perturbation theory (r2SCAN) gives SnAu4O4 (No. 86) a high-frequency dielectric constant ε∞ used in the AMSET calculation of 8.1.
r2SCAN+rVV10 predicts that ordered Mg0.6Hg0.4Se (No. 119) has a largest longitudinal-mode acousto-optic figure of merit of 17.68 10⁻¹⁵ s³/kg, a maximum Brillouin figure of merit n⁷p²/(ρv) of 135 10⁻⁹ m² s/kg, an orientation-averaged dn/dp of -7.95 10⁻³ per GPa and a maximum stress-optic coefficient of 26.78 per TPa.
Measurements on GeS (Pnma) find a smallest direct gap of 1.59 eV (single crystal, 295 K, photoreflectance). HSE06 hybrid DFT predicts that GeS (No. 63) has a computed smallest valence-to-conduction band separation at the same k-point of 0.71 eV.
HSE06 hybrid DFT gives ordered Ga0.875Al0.125P (No. 216) a magnetic moment per atom of 0.00 Bohr magnetons per atom.
r2SCAN meta-GGA gives Ag4Ca3 (No. 148) an incompressibility of 44 GPa.
r2SCAN meta-GGA predicts that Ga2V5C3 (No. 166) has a mean atomic volume of 11.2 Å³ per atom.
r2SCAN+rVV10 gives InO (I4/mmm) a formation energy from the elements of -1.57 eV/atom.
r2SCAN+rVV10 predicts that Sn3Ti10Sb3 (No. 189) has a computed bandgap of 0.00 eV.
r2SCAN meta-GGA gives the (11-1) facet of V3Sr2O9 (No. 9) (remark: perhaps lowered by a distortion) a surface energy γ of 0.76 J m-2.
optB86b-vdW gives XeF2N2O4 (No. 2) a mean atomic volume of 16.1 Å³ per atom.
r2SCAN+rVV10 gives InAsSe (P-1) a modulus of elasticity in shear of 17 GPa and an elastic modulus of 43 GPa.
r2SCAN, at 0 K, by one route predicts that NbTlTeO6 (No. 46) has a spontaneous polarization of 26.6 μC/cm².
HSE06 hybrid DFT gives PuBr3-type DyCl3 (remark: 4f levels left out) a computed smallest valence-to-conduction band separation at the same k-point of 4.97 eV.
r2SCAN meta-GGA gives Mn3Se2S4 (No. 61) an incompressibility of 62 GPa.
HSE06 hybrid DFT predicts that Tl2Te3O7 (No. 2) has a computed bandgap of 3.66 eV.
r2SCAN meta-GGA predicts that the (110) facet of SrTeO4 (No. 60) (remark: perhaps lowered by a distortion) has a surface energy γ of 0.69 J m-2.
r2SCAN meta-GGA predicts that YGe3 (No. 63) has a mean atomic volume of 20.7 Å³ per atom.
HSE06 hybrid DFT gives Sc2PbTe4 (No. 12) a computed smallest valence-to-conduction band separation at the same k-point of 1.31 eV.
linear response in r2SCAN gives Ga10CoLa3 (No. 71) (spin-orbit: if heavy) an EPC constant λ (r2SCAN, SOC-corrected where applicable) of 0.36.
r2SCAN meta-GGA predicts that In3AlN4 (Pmn21) (temperature: 300) has a largest principal value of the r2SCAN BTE lattice thermal conductivity tensor at 300 K of 55.06 W m-1 K-1, an isotope-pure κph at T = 300 K, averaged over directions (BTE, r2SCAN) of 50.16 W m-1 K-1, a four-phonon contribution to the total scattering rate of heat-carrying phonons at 300 K (BTE, r2SCAN) of 5.2 %, a phonon mean free path at 50% cumulative lattice thermal conductivity at 300 K (BTE, r2SCAN) of 378.5 nm, a κph,a (300 K, r2SCAN BTE) of 50.02 W m-1 K-1 and a κ_lat,b (300 K, BTE, r2SCAN) of 44.16 W m-1 K-1.
As measured, PbOHI (Pnma) has a volume of 21.56 Å³/atom (diffraction). r2SCAN meta-GGA predicts that laurionite-type PbOHI has a mean atomic volume of 22.1 Å³ per atom.
r2SCAN meta-GGA gives Pt6NbY (No. 123) a mean atomic volume of 16.4 Å³ per atom.
r2SCAN meta-GGA gives the (100) facet of InPd2Sm2 (No. 127) a workfunction of 3.81 eV.
r2SCAN, at 300 K with vibrations predicts that ZnMnSnO4 (P4122) has a phonon-corrected volume V at 300 K from the r2SCAN meta-GGA of 12.16 Å³ per atom.